DFT results

Q: What does PBEsol give for zircon-type LuPO4?
A: The modulus of rigidity (Hill average) is 72.13 GPa, the VRH Young's modulus is 187.7 GPa, the elastic constant C11 is 293.9 GPa, the elastic constant C12 is 32.75 GPa, the elastic constant C13 is 104.2 GPa and the elastic constant C33 is 381.8 GPa.
As measured, it has a shear modulus of 73.3 GPa (Hill average of elastic constants measured by Brillouin scattering), a Young's modulus of 192.1 GPa (Hill average of elastic constants measured by Brillouin scattering), a C11 of 320 GPa (Brillouin scattering), a C12 of 36 GPa (Brillouin scattering), a C13 of 115 GPa (Brillouin scattering) and a C33 of 382 GPa (Brillouin scattering).

Q: What does PET-OMAD-S (machine-learned potential) give for zinc-blende InSb (F-43m)?
A: The modulus of rigidity (Hill average) is 23.34 GPa, the VRH Young's modulus is 60.36 GPa, the elastic constant C11 is 69.50 GPa, the elastic constant C12 is 38.23 GPa, the elastic constant C44 is 30.53 GPa and the frequency of the highest optical mode at Γ in the computed cell is 175.2 1/cm.
Experiment gives InSb (F-43m) a shear modulus of 24.2 GPa (zincblende, isotropic polycrystal average), a Young's modulus of 61.9 GPa (zincblende, isotropic polycrystal average), a C11 of 66.69 GPa (single crystal, 300 K), a C12 of 36.7 GPa (single crystal, 298 K, adiabatic) and a C44 of 30.2 GPa (ZnS type, single crystal, adiabatic).